Calculated properties

Compound  Symmetry  Case  Functional  Result  lab value
YSc2N3  P-3m1  -1.6% biaxial strain in the (0001) plane  PBE  cell parameter a 3.238 Å; unit cell dimension c 8.111 Å; density 4.981 g/cc; mean nearest-neighbour distance 2.291 Å; shortest bond length from N to its first coordination sphere 2.274 Å; largest N–ligand distance in the first coordination shell 2.372 Å  -
GaAl2PAs2  P3m1  -1% uniaxial strain along [0001]  GW (G₀W₀@LDA)  calculated energy band gap 1.57 eV  -
1T-SnSSe  -  -  HSE06@PBE  calculated energy band gap 1.40 eV  SnSSe (alloy, P-3m1): band gap = 1.59 eV (nanostructure, diffuse reflectance)
FeNiLuO4  No. 160  ε_biax = -2% in the (0001) plane  PBE  cell parameter a 3.350 Å; unit cell dimension c 24.98 Å; density 7.251 g/cc; mean nearest-neighbour distance 1.964 Å; shortest bond length from Fe to its first coordination sphere 1.886 Å; largest Fe–ligand distance in the first coordination shell 1.935 Å  -
MoZnBa2O6  No. 225  -  PBEsol  ε(0) 38.9  -
In6Co6Dy  No. 191  -  PBE  enthalpy of formation 0.01 eV/atom  -
KEuAu2Al2  Cm  -  PBE  net magnetic moment μ 1.16 μ_B/atom  -
BiSbTe3  -  sheet, +1% biaxial strain in its plane  PBE  conduction band minimum below the vacuum level 4.44 eV  -
HfSi2GeO8  No. 2  -  PBEsol  polycrystalline shear wave velocity 4.741 km s⁻¹; Debye temperature ΘD from the average sound velocity 746.5 K  -
BaSrHf2S6  P-6m2  -  PBEsol  density 5.427 g/cc; mean nearest-neighbour distance 2.683 Å; cell parameter a 6.712 Å; unit cell dimension c 6.072 Å; average Hf-site bond length (6 nearest neighbors) 2.515 Å  -
W3NbSe5Te3  No. 8  ε_biax = +3% in the (100) plane  PBE+D3(BJ)  largest Te–ligand distance in the first coordination shell 2.738 Å; strain perpendicular to the (100) plane -1.466 %  -
TiZrS4  No. 115  -  PET-MAD-S 1.6 (machine-learned potential)  average volume per atom 20.0 Å³ per atom  -
ZnSiO3  No. 72  -  PBEsol  largest Si–ligand distance in the first coordination shell 1.631 Å  -
Sn3SiGe2  No. 44  ε_biax = +2% in the (001) plane  r2SCAN  energy relative to the unstrained structure 6.489 meV/atom; average of the two in-plane principal stresses (tension taken as positive) 1.802 GPa  -
Ti2Hf3N5  No. 166  ε_biax = -2.25% in the (0001) plane  PBEsol  cell parameter a 3.038 Å; unit cell dimension c 38.56 Å; density 11.34 g/cc; mean nearest-neighbour distance 2.165 Å; shortest bond length from N to its first coordination sphere 2.115 Å; largest N–ligand distance in the first coordination shell 2.217 Å  -
ZnCd2MgS4  No. 156  -3.6% [11-20] uniaxial strain  GW (G₀W₀@PBE)  calculated energy band gap 2.52 eV  -
B2AsSb  No. 115  -  PBE+D4  calculated minimum vertical band gap 0.941 eV  -
FeZr2  No. 140  +1% [100] uniaxial strain  SCAN  density of states N(E) averaged over approximately EF ± 0.2 eV 0.850 states/eV per atom  -
CoPtNi2Si4  Pm  -  PET-OMat-S (machine-learned potential)  average volume per atom 12.9 Å³ per atom  -
Al2PSb  No. 156  -  PBE  polycrystalline shear modulus in the Voigt-Reuss-Hill approximation 34.51 GPa; Hill-averaged Young's modulus 87.12 GPa; elastic constant C11 110.3 GPa; elastic constant C12 39.43 GPa; elastic constant C13 29.51 GPa  -
W2SSe3  P3m1  -1.5% uniaxial strain along [1-100], other dimensions held  GW (G₀W₀@PBE)  calculated energy band gap 1.24 eV  -
ZnCdCaO3  No. 156  -  PBEsol  average volume per atom 15.1 Å³ per atom  -
Ti2NbVN4  C2/m  +1.2% biaxial strain in the (001) plane  PBEsol  largest Ti–ligand distance in the first coordination shell 2.158 Å; strain perpendicular to the (001) plane -0.760 %  -
AlGa2BAs4  No. 6  -0.75% [100] uniaxial strain  PBE  average volume per atom 21.0 Å³ per atom  -